AlB2-type VB2 in P6/mmm | PBEsol | elastic constant C33 513.8 GPa | elastic constant C44 241.8 GPa | νH 0.167 | longitudinal wave speed cL in a polycrystal 11.06 km s⁻¹ | aggregate shear-wave velocity VS 6.994 km s⁻¹ | θD from elastic constants 1161 K; vs experimental value: Debye temperature 693 K (calorimetric, low temperature, acoustic modes only convention, low-temperature heat capacity)
Ru3Al in Fm-3m, #225, on the lattice of Cu3Al | vdW-DF-C09 | net magnetization 0.0 μ_B/atom
Al3Sb2As in I-4m2 | PET-MAD-S 1.6 (machine-learned potential) | bulk modulus B 55 GPa
AgCuTi2 in P3m1, #156 | SevenNet-0 (machine-learned potential) | mean atomic volume 16 Å^3/atom
rock-salt SrTe | PBE | Voigt–Reuss–Hill shear modulus 20.23 GPa | polycrystalline Young's modulus (Hill) 50.24 GPa | elastic constant C11 75.17 GPa | elastic constant C12 11.00 GPa | elastic constant C44 14.73 GPa
Li3Ga2 in R-3m, #166 | r2SCAN | ρ × λ parallel to the c axis 17.57 10⁻¹⁶ Ω m²
zinc-blende AlAs, at 4 GPa | LDA | mh* (harmonic average over directions) 0.244 m_0
half-Heusler YNiSb | PBEsol | mean atomic volume 21 Å^3/atom; vs experimental value: volume 20.96 Å³/atom (diffraction)
V3Ir in Pm-3n, on the lattice of Ti3Ir | LDA | N(E) within ~0.2 eV of EF 0.806 states/eV per atom
tetragonal YC2, -3% uniaxial strain along [001] | PET-OMat-S (machine-learned potential) | lowest ω_opt(Γ) (< 0 if imaginary) 307.0 cm⁻¹
In2AlP2As in I-4m2, #119 | PET-OMat-S (machine-learned potential) (remark: without LO-TO splitting) | highest Γ-point phonon frequency 386 cm⁻¹
ZrNi2Sn in Fm-3m, #225 | LDA | N(E) within ~0.2 eV of EF 0.552 states/eV per atom | mean carrier speed at the Fermi energy 3.874 10⁵ m/s
RhO2 in P4_2/mnm, #136, -4.5% biaxial strain in the (110) plane, other dimensions held | PBEsol | N(E) within ~0.2 eV of EF 0.513 states/eV per atom | direction-averaged Drude plasma frequency 3.937 eV | ⟨ρλ⟩ (orientational average) 10.88 10⁻¹⁶ Ω m² | E_strain 107.9 meV/atom | mean in-plane stress (negative in compression) -42.33 GPa
TaNbMo2 in Cmm2, #35 | PBEsol | lowest ω_opt(Γ) (< 0 if imaginary) 97.37 cm⁻¹ | e-ph coupling constant 0.336 | mean free path of electrons at 300 K 11.62 nm
gamma-MgAgSb | PBEsol | elastic constant C44 35.03 GPa | νH 0.349 | longitudinal wave speed cL in a polycrystal 3.957 km s⁻¹ | aggregate shear-wave velocity VS 1.904 km s⁻¹ | θD from elastic constants 225.4 K; vs experimental value: MgAgSb (I-4c2): longitudinal speed of sound 3.36 km/s, transverse speed of sound 1.715 km/s
Ti2NbCN2 in I4mm, #107 | r2SCAN | mean atomic volume 10 Å^3/atom
GeSiC2 in P-6m2, -3% uniaxial strain along [1-100], other dimensions held | r2SCAN+D3(BJ) | calculated minimum vertical band gap 2.059 eV
MgZnSe2 in R-3m, #166, +1.12% shear strain between [11-20] and [0001] | GLLB-SC (remark: doubtful) | mh* (harmonic average over directions) 0.587 m_0
WNbC2 in Pmm2, #25 | PBEsol | ΔEf -0.2 eV per atom
MgAl2O4 spinel, -4.5% biaxial strain in the (001) plane | PBEsol (remark: doubtful) | mh* (harmonic average over directions) 1.830 m_0
double perovskite Ba2MgWO6 in Fm-3m | TASK | effective mass of electrons 1.26 m_0
NiAs-type IrSn in P6_3/mmc, #194 | LDA | N(E) within ~0.2 eV of EF 0.393 states/eV per atom | mean carrier speed at the Fermi energy 7.921 10⁵ m/s
GaAl3As4 in I-42m | PBE+D3 | mh* (harmonic average over directions) 0.195 m_0
LiBaAs in P6_3/mmc, #194 | PET-OMAD-S (machine-learned potential) | ΔEf -1.0 eV per atom